DFT results

Task: estimate the BEEF-vdW result for C2N2NiS2 (C2/m, monoclinic).
Answer: largest on-site spin moment 1.350 μ_B
In the lab, it shows an ordered moment of 1.75 μB (for Ni, at 1.5 K, by neutron diffraction, on a powder).

Q: What does MACE-MPA-0+D3(BJ) (machine-learned potential) give for Cd2SiTe4 (I-42m, tetragonal)?
A: The minimum optical phonon frequency ω_min at the Γ point (imaginary modes negative) is 44.16 1/cm.

Task: estimate the PET-OMAD-S (machine-learned potential) result for InCu2Sn4 (R-3m) (+1% biaxial strain in the (11-20) plane).
Answer: strain energy E_s 0.748 meV per atom and mean in-plane normal stress in the tension-positive convention 0.567 GPa

Task: estimate the MACE-MPA-0 (machine-learned potential) result for Au2CaMg2 (I4/mmm, tetragonal).
Answer: Hill-averaged shear modulus G_H 13.99 GPa, Young's modulus (Voigt–Reuss–Hill average) 38.32 GPa, elastic stiffness coefficient c11 54.22 GPa, elastic stiffness coefficient c12 44.46 GPa, elastic stiffness coefficient c13 40.43 GPa and elastic stiffness coefficient c33 89.48 GPa

Q: What does r2SCAN+D3(BJ)-ATM give for BrClSb2Se2 (Cm, monoclinic)?
A: The hole effective mass m_h* harmonically averaged over directions is 0.911 m₀ and the mixing energy relative to SbSeCl and SbSeBr in the P63mc structure is 1.302 meV per atom.

Task: estimate the r²SCAN result for Rh10SnPb (C2/m) (+1% uniaxial strain along [100]).
Answer: longest Rh–X distance (X = first-shell neighbor) 2.822 Å and mean lateral strain ε_lat -0.355 %

Task: estimate the r²SCAN result for cobalt disilicide (CoSi2) (I4/mcm, tetragonal) (remark: without LO-TO splitting).
Answer: ω_max(Γ) 438 1/cm

Task: estimate the OFR2 result for Au3Pt2 (R-3m, rhombohedral) (-1% biaxial strain in the (0001) plane).
Answer: DOS within ~0.2 eV of E_F 0.436 states/eV per atom, strain energy E_s 3.062 meV per atom and mean in-plane normal stress in the tension-positive convention -3.154 GPa

Q: What does HSEsol+SOC give for Sc3ZrAs2 (P-4m2) (on the lattice of Sc3ZrSb2)?
A: The calculated band-gap energy is 0.0 eV.

Q: What does r2SCAN+SOC give for Al3Ir4W (P4/mmm, tetragonal)?
A: The DOS within ~0.2 eV of E_F is 0.222 states/eV per atom.

Q: What does HSE06 give for MgGeN2 (R3m)?
A: The calculated band-gap energy is 1.5 eV.
Experimentally, MgGeN2 (Pna21) has a band gap of 4.28 eV (film, optical transmittance).

Q: What does PBEsol give for Cu2MgSSiTe3 (Cm, monoclinic)?
A: The E_f is -0.3 eV per atom.

Q: What does rev-vdW-DF2+U+SOC give for InGeS (P4/nmm)?
A: The DOS within ~0.2 eV of E_F is 0.359 states/eV per atom.

Task: estimate the PET-OMat-S (machine-learned potential) result for K4PdPtS4 (Cm, monoclinic).
Answer: Debye temperature derived from elastic moduli 211.9 K

Q: What does HSE06 give for Ti5W (Cmmm)?
A: The DOS within ~0.2 eV of E_F is 0.696 states/eV per atom.

Q: What does DD-r2SCANH give for CdZn4Se3Te2 (Imm2)?
A: The calculated band-gap energy is 2.1 eV.

Task: estimate the HSEsol result for Ti2Rh2AsP (P-4m2).
Answer: mean atomic volume 16 Å³ per atom

Task: estimate the PET-OMAD-S (machine-learned potential) result for As2In5Sb3 (R3m, rhombohedral).
Answer: mean atomic volume 32 Å³ per atom

Q: What does PBEsol give for Co3RuY2 (R-3m, rhombohedral)?
A: The mean atomic volume is 15 Å³ per atom.

Q: What does PBEsol give for AgAu2In2Ni (C2, monoclinic) (+2% biaxial strain in the (010) plane)?
A: The mean atomic volume is 18 Å³ per atom.

Task: estimate the HSE06 result for NaMnCl3 (R-3) (-1.5% biaxial strain in the (11-20) plane).
Answer: largest on-site spin moment 4.620 μ_B, strain energy E_s 1.526 meV per atom and mean in-plane normal stress in the tension-positive convention -0.700 GPa

Q: What does r2SCAN+SOC give for Al4NSb3 (I-42m) (+4.5% uniaxial strain along [110]) (remark: doubtful: the gap is so narrow that the bands may be crossed or inverted)?
A: The calculated band-gap energy is 0.1 eV.

Task: estimate the HSE06 result for Pb2SeTe (P3m1) (at 0.5 GPa).
Answer: calculated lowest direct bandgap 1.257 eV
Experiment gives PbSe0.5Te0.5 (alloy, Fm-3m) at ambient pressure a band gap of 0.3 eV (300 K, optical gap).

Task: estimate the HSE06 result for Mo2P4TaTi (Pmm2, orthorhombic).
Answer: Debye temperature derived from elastic moduli 577.5 K

Task: estimate the PET-OMat-S (machine-learned potential) result for Ni7Rh (Fm-3m, cubic).
Answer: Hill-averaged shear modulus G_H 95.15 GPa, Young's modulus (Voigt–Reuss–Hill average) 246.4 GPa, elastic stiffness coefficient c11 279.5 GPa, elastic stiffness coefficient c12 160.9 GPa, elastic stiffness coefficient c44 130.7 GPa and Poisson's ratio (Voigt–Reuss–Hill average) 0.295

Q: What does LDA give for Ge2Si (I-4m2)?
A: The mean atomic volume is 21 Å³ per atom.

Task: estimate the LDA (VWN) result for cyclohexaselenium (selenium) (at 4 GPa).
Answer: calculated band-gap energy 0.9 eV
Measurements on Se (rhombohedral (Se6 rings), R-3) at ambient pressure find a band gap of 1.9 eV.

Task: estimate the HSE06 result for HfIn2MgO6 (R3, rhombohedral) (-4.5% uniaxial strain along [11-20], other dimensions held).
Answer: calculated band-gap energy 4.5 eV

Q: What does PET-OMAD-S (machine-learned potential) give for InLaS2 (R-3m, rhombohedral)?
A: The elastic stiffness coefficient c44 is 23.83 GPa, the Poisson's ratio (Voigt–Reuss–Hill average) is 0.381, the isotropic aggregate V_P is 3.997 km/s, the polycrystalline transverse sound velocity is 1.750 km/s and the Debye temperature derived from elastic moduli is 195.8 K.

Q: What does LDA give for MgLa2TiO6 (R-3)?
A: The mean atomic volume is 12 Å³ per atom.
Experimentally, MgLa2TiO6 (P21/c) has a volume of 12.10 Å³/atom (diffraction).

Q: What does SG4 give for C2NiSc (Amm2, orthorhombic)?
A: The DOS within ~0.2 eV of E_F is 0.360 states/eV per atom and the average Fermi velocity is 3.043 10⁵ m/s.

Q: What does HSE06 give for PbGe9 (Cm)?
A: The mean atomic volume is 24 Å³ per atom.